Simulation summary

| formula | symmetry | case | functional | remark | result | expt. |
|---|---|---|---|---|---|---|
| InCdCaNaBr6 | R3 | - | HSE06 | - | volume per atom 33 Å³ per atom | - |
| GaVO4 (gallium vanadate) | I41/a | - | HSE06 | doubtful: it relaxed to a cell whose proportions differ from the given one's by over 8% | C13 14.97 GPa; C33 10.59 GPa; C44 11.42 GPa; Voigt-Reuss-Hill Poisson ratio ν_VRH 0.225; polycrystalline longitudinal elastic wave velocity vl 4.321 km/s; vt (polycrystal) 2.575 km/s | - |
| Cd2ZnSe2Te | I-4m2 | - | r2SCAN+SOC | - | calculated lowest direct bandgap 0.811 eV | - |
| Ti3RuRh2 | P4/mmm | - | PET-OMat-S (machine-learned potential) | without LO-TO splitting | ω_max(Γ) 275 1/cm | - |
| Al2CoTi2 | I4mm | - | PBEsol | - | volume per atom 14 Å³ per atom | - |
| CsAsTe2 | R3m | - | PET-MAD-S 1.6+D3(BJ) (machine-learned potential) | - | C44 21.53 GPa; Voigt-Reuss-Hill Poisson ratio ν_VRH 0.269; polycrystalline longitudinal elastic wave velocity vl 3.125 km/s; vt (polycrystal) 1.757 km/s; elastic Debye temperature θD 178.1 K | - |
| Nb2CSb | R-3m | - | PBEsol | without LO-TO splitting | ω_max(Γ) 651 1/cm | - |
| ordered Zr0.5Ti0.5ZnCuIn | P-4m2 | - | HSE03+SOC | - | DOS within ~0.2 eV of EF 0.412 states/eV per atom | - |
| wurtzite CdTe | P63mc | +3% biaxial strain in the (11-20) plane | SevenNet-l3i5 (machine-learned potential) | without LO-TO splitting | ω_max(Γ) 125 1/cm | unstrained CdTe (F-43m): highest zone-centre phonon 141 cm⁻¹ (Raman scattering) |
| Ru2TiP2 | I4/mmm | - | rSCAN | - | DOS within ~0.2 eV of EF 0.511 states/eV per atom | - |
| AuBa2Si | R3m | - | PBEsol | - | volume per atom 37 Å³ per atom | - |
| GaInMg3O6 | R3m | - | r2SCAN+D3(BJ)-ATM | - | effective mass of electrons 0.32 m_0 | - |